formula  symmetry  case  method  remark  result  measured
Zr3MoRh2  P4/mmm  -  PET-OMat-S (machine-learned potential)  -  lowest optical phonon at the zone centre (negative if imaginary) 68.53 cm⁻¹  -
SbPO2F6  #2  -  r2SCAN+rVV10  -  mean electron effective mass 0.93 m_e  -
TaLa2NaS2O4  #1  -  r²SCAN  doubtful: the cell and its end members may not have kept one structure  energy of mixing from NaLa2TaO6 and NaLa2TaS6 in the R3 structure -26.41 meV/atom  -
La3PdAl3Si2  P-62m  -  HSE06  -  computed band gap 0.00 eV  -
LaCeIr2Ga6  Amm2  +2% biaxial strain in the (001) plane  HSE06  -  computed band gap 0.00 eV  -
Cs2ZrI6  Fm-3m  -  PBEsol  -  volume 42.7 Å³/atom  -
Cu2LuLaO2Se2  #99  biaxial ε∥ = -2%, (100) plane  r2SCANh  -  computed band gap 2.15 eV  -
Mg2Ge2As3P  #5  -  PBEsol  -  hole mass (harmonic mean over directions) 0.173 m_e; shear modulus (Hill average) 26.05 GPa; Young's modulus (Hill average) 68.23 GPa; highest zone-centre vibration of the computed cell 357.4 cm⁻¹; energy of mixing from MgGeP2 and MgGeAs2 in the I-42d structure 1.811 meV/atom; Poisson's ratio (Hill average) 0.309  -
AuAg2Rb3Cl6  #12  -  r²SCAN  -  lowest optical phonon at the zone centre (negative if imaginary) 11.14 cm⁻¹; mean electronic relative permittivity 2.194; long-wavelength refractive index (mean over directions) 1.481  -
manganous oxide (MnO)  #36  -  HSE12s  doubtful: it relaxed to a cell whose proportions differ from the given one's by over 8%  computed band gap 2.42 eV  MnO (manganosite, Fm-3m): band gap = 3.6 eV
PbMg2GeP2As2  #5  -  r²SCAN  -  volume 25.5 Å³/atom  -
MgCsP  #129  -  r²SCAN  -  lattice constant a 4.513 Å; lattice constant c 8.620 Å; density 3.560 g/cm³; mean distance to the nearest neighbour 2.960 Å  -
IrKSe2  #164  -  PBEsol  without LO-TO splitting  highest zone-center phonon frequency 222 cm-1  -
ZnMgO2  #187  +2.4% strain applied along the [1-100] axis  rigid-ion Morse (force field)  -  energy relative to the unstrained cell 1.249 meV/atom; uniaxial stress, positive in tension 1.620 GPa  -
ThNa2Rb2O4  #12  -  r²SCAN  -  mean electron effective mass 0.56 m_e  -
Sn2Pd  #225  +3% strain applied along the [001] axis  r²SCAN  -  density of states within about 0.2 eV of the Fermi level 0.364 states/eV per atom; mean Fermi velocity 10.03 10⁵ m/s; uniaxial stress, positive in tension 1.763 GPa  -
BaSeCl  #71  -  PBEsol  without LO-TO splitting  highest zone-center phonon frequency 261 cm-1  -
TaRbSI4  #5  same cell size and shape as RbTaSBr4  r2SCAN+D3(BJ)  -  mean distance to the nearest neighbour 2.675 Å; mean distance from the I site to its first shell of neighbours 2.695 Å  -
CsGeSbI6  #149  -  MACE-MPA-0 (machine-learned potential)  -  volume 52.6 Å³/atom  -
MoHf2  #63  +2% strain applied along the [010] axis  PBEsol  -  density of states within about 0.2 eV of the Fermi level 1.219 states/eV per atom; energy relative to the unstrained cell 3.070 meV/atom; uniaxial stress, positive in tension 2.328 GPa  -
Mo10TiTa  #12  -  EAM (force field)  -  bulk modulus 242 GPa  -
SiC  P3m1  +3% biaxial strain in the (11-20) plane  LDA  without LO-TO splitting  highest zone-center phonon frequency 869 cm-1  unstrained SiC (3-layer polytype, F-43m): highest zone-centre phonon = 795 cm⁻¹ (Raman)
Nb2WTaC4  #156  -  SOGGA  -  density of states within about 0.2 eV of the Fermi level 0.630 states/eV per atom  -
half-Heusler PdZrGe  #216  -  PBEsol  -  density 7.937 g/cm³; mean distance to the nearest neighbour 2.638 Å; lattice constant a 6.093 Å; mean distance from the Ge site to its 4 nearest neighbours 2.638 Å  -